Computed values

Within HSE06, ordered RbAuSe0.5S2.5 (C2) is found to have a V/N of 31.4 Å3/atom. Within r2SCAN, ordered In0.5Al0.5Te (I4/mcm) is found to have a V/N of 32.2 Å3/atom. Within PBEsol, MgCd3Zn2S6 (Cm) is found to have a V/N of 22.5 Å3/atom. CaIn5O8 (F-43m) (at 15 GPa) was studied in PBEsol, where its V/N equals 13.0 Å3/atom. MgTaAu6 (P4/mmm) (+2.4% (100) biaxial strain) was studied in r2SCAN, where its V/N equals 17.7 Å3/atom. Within rVV10, C30H18 (P2_1/c) (at 4 GPa) is found to have a V/N of 7.9 Å3/atom. Experiment gives C30H18 (P21/c) at ambient pressure a volume of 9.30 Å³/atom (100 K, diffraction). BaNiPb2 (Cmcm) (-0.5% uniaxial strain along [100]) was studied in HSE06, where its V/N equals 28.1 Å3/atom. Within MS2, Pt3Ni3PdSi2 (I-4m2) (at 6 GPa) is found to have a V/N of 14.1 Å3/atom. Within r2SCAN, Mg2Al2ZnS6 (C2/m) is found to have a V/N of 17.7 Å3/atom. Within r2SCAN, FeCo2Pt5Ni2 (P2/m) is found to have a V/N of 13.4 Å3/atom. Within r2SCAN, Rb2LaReN4 (I-4) (at 1 GPa) is found to have a V/N of 20.9 Å3/atom. In8GaSi (P1) was studied in PBEsol, where its V/N equals 24.0 Å3/atom. Within HSE06, In2HfC (P6_3/mmc) is found to have a V/N of 18.7 Å3/atom. FeAuSb4 (P2/m) (+3% biaxial strain in the (001) plane) was studied in r2SCAN, where its V/N equals 24.0 Å3/atom. Within HSE06+D3(BJ), C6H22Br4N2Sn (P-1) (at 4 GPa) is found to have a V/N of 9.4 Å3/atom. Within PBEsol, KInP2S7 (C2) (at 0.5 GPa) is found to have a V/N of 24.1 Å3/atom. Experimentally, KInP2S7 (C2) at ambient pressure has a volume of 24.74 Å³/atom (diffraction). C24H14N2O2S2 (P2_1/c) was studied in r²SCAN+D3(BJ), where its V/N equals 10.0 Å3/atom. In the lab, it shows a volume of 10.27 Å³/atom (100 K, diffraction). ordered GeS0.25Se0.5Te0.25 (P2/m) (at 6 GPa) was studied in vdW-DF3-opt1, where its V/N equals 20.6 Å3/atom. LiZrPdAl (P-43m) was studied in r2SCAN, where its V/N equals 16.1 Å3/atom. Within r2SCAN, WCo7 (Fm-3m) (+1% (001) biaxial strain) is found to have a V/N of 11.2 Å3/atom. Hf3IrCu2Al3 (P-62m) (at 12 GPa) was studied in r2SCAN, where its V/N equals 15.3 Å3/atom. Within PBEsol, A-type La2O3 (-1% uniaxial strain parallel to [11-20]) is found to have a V/N of 15.9 Å3/atom. Experiment gives unstrained La2O3 (Ia-3) a volume of 18.62 Å³/atom (diffraction). ReRu3 (P6_3/mmc) was studied in r2SCAN, where its V/N equals 13.7 Å3/atom. Within r2SCAN, Mn3Pt (P6_3/mmc) is found to have a V/N of 11.7 Å3/atom. When Mn3Pt (Pm-3m) is measured, the volume is 14.08 Å³/atom (diffraction).